Calculated properties

| crystal | symmetry | functional | volume per atom [Å³ per atom] | experimental value |
|---|---|---|---|---|
| NaSrHfSbO6 | #216 | HSE06 hybrid DFT | 12.9 | - |
| In2Se3 | #164 | r2SCAN+rVV10 | 25.9 | In2Se3 (R-3m): volume = 27.85 Å³/atom (diffraction) |